| Compound | Space group | experimental value | Theory | Cell volume per atom [Å^3/atom] |
|---|---|---|---|---|
| sodium beryllium aluminum fluoride (Na2Be3Al2F14) | No. 11 | - | r2SCAN+rVV10 | 13.4 |
| Ga3AsS3 | Pc | - | r²SCAN | 22.6 |
| cesium lithium actinium fluoride (CsLi2AcF6) | No. 225 | - | r²SCAN | 12.8 |
| PbYO2Cl | No. 107 | - | r²SCAN | 19.6 |
| BaPtBi intermetallic | No. 187 | - | PBEsol | 30.2 |
| potassium nickel phosphide (K2NiP) | No. 38 | - | r2SCAN+rVV10 | 25.1 |
| rubidium silver telluride (RbAgTe) | No. 194 | - | r2SCAN+rVV10 | 33.4 |
| Li2Te2O5 | P21/c | volume = 13.79 Å³/atom (diffraction) | r2SCAN+rVV10 | 13.5 |